Calculated properties

Compound	Symmetry	Case	Functional	Result	observed
BiO5RbSr2	Immm	-	HSE06	lattice parameter along the a axis 4.229 Å; b-axis lattice constant 6.330 Å; lattice parameter c 11.57 Å; density 5.893 g cm⁻³; average nearest-neighbor distance 2.286 Å	-
chalcopyrite CdP2Sn	-	-3% biaxial strain in the (001) plane	HSE06	lattice parameter along the a axis 5.754 Å; lattice parameter c 11.96 Å; density 4.914 g cm⁻³; average nearest-neighbor distance 2.513 Å; minimum distance from Cd to its nearest neighbors 2.550 Å; first-shell Cd bond distance (max.) 2.550 Å	unstrained CdP2Sn (I-42d): a = 5.9, c = 11.52 Å; unstrained CdP2Sn (chalcopyrite, I-42d): density 4.85 g/cm³ (298 K, X-ray)
ordered MgYRh2Sn0.5Si1.5	P1	-	r2SCAN	lattice parameter along the a axis 4.234 Å; b-axis lattice constant 7.381 Å; lattice parameter c 7.965 Å; density 6.614 g cm⁻³; average nearest-neighbor distance 2.565 Å	-
Mo5Ti3	P4/mmm	-	r2SCAN	lattice parameter along the a axis 3.142 Å; lattice parameter c 12.71 Å; density 8.252 g cm⁻³; average nearest-neighbor distance 2.694 Å	-